- rhombohedral CaGe2As2 (R-3m), 2D form, 3-layer slab: MS-PBEl density of states within about 0.2 eV of the Fermi level 0.045 states/eV per atom
- rhombohedral Au2CuSn (R3m), Pd substituting for Au (Pd_Au) (10-fold site), 1 of 16 replaced: GGA-PBEsol substitution energy -0.49 eV
- orthorhombic CuSiO3 (Pmma), Bi substituting for Si (Bi_Si), 1 of 6 replaced: DD-r²SCANH (remark: not the ground state; doubtful) calculated widest gap near the Fermi level 2.583 eV [measured: undoped CuSiO3 (dehydrated dioptase, R-3): band gap = 3.52 eV (powder, 300 K, UV-VIS reflectance)]
- NbCo3NiAg (R3m): GGA-PBEsol density of states within about 0.4 eV of the Fermi level 1.115 states/eV per atom, spin polarisation near the Fermi level -39.86 %, largest spin moment on one atom 0.841 μB, magnetocrystalline anisotropy (positive for an easy axis) -0.041 meV/atom, magnetocrystalline anisotropy per volume (positive for an easy axis) -0.539 MJ/m³, orbital moment of the most magnetic element 0.045 μB
- orthorhombic Fe2NiTe2 (Ibam), 2D form, 1-layer-thick film: r²SCAN+rVV10 work function 4.33 eV
- cubic VCrFeSi (F-43m): SevenNet-0 (machine-learned potential) (remark: without LO-TO splitting) highest zone-center phonon frequency 260 cm⁻¹
- tetragonal MgVRu2 (P4/mmm): PET-MAD-S 1.6 (machine-learned potential) volume 14.1 Å³ per atom
- hexagonal Zr5Pb3P (P63/mcm), neutral Zr vacancy (V_Zr) (8-fold site), 36 atoms per supercell, pure elements as reference: HSE (remark: doubtful: it includes the strain energy of another functional's geometry) formation energy 2.16 eV